{"compound": "TiSnPtS6", "space_group": "R3", "method": "HSE06+D3", "cell volume per atom [Å³/atom]": 21.0}
{"compound": "C16H8F4I2N2O2", "space_group": "P-1", "method": "HSE06+D3", "cell volume per atom [Å³/atom]": 12.9, "experimental value": "volume 12.67 Å³/atom (90 K, diffraction)"}
{"compound": "MnBiAsO5", "space_group": "P-1", "method": "HSE06", "cell volume per atom [Å³/atom]": 14.1}
{"compound": "Sr2GeO2Te2", "space_group": "C2/m", "system": "under 6 GPa", "method": "r2SCAN", "cell volume per atom [Å³/atom]": 21.1}
{"compound": "Ti4CoRh", "space_group": "P4/mmm", "method": "r2SCAN", "cell volume per atom [Å³/atom]": 14.7}
{"compound": "chalcopyrite AgAlSe2", "system": "-0.5% strain applied along the [001] axis", "method": "MACE-MPA-0 (machine-learned potential)", "cell volume per atom [Å³/atom]": 25.4, "experimental value": "unstrained AgAlSe2 (I-42d): volume 23.83 Å³/atom (diffraction)"}
{"compound": "HfNb2In", "space_group": "P4/mmm", "method": "OFR2", "cell volume per atom [Å³/atom]": 19.1}
{"compound": "PbZn5S4Se2", "space_group": "P3m1", "method": "PET-OMat-S (machine-learned potential)", "cell volume per atom [Å³/atom]": 23.2}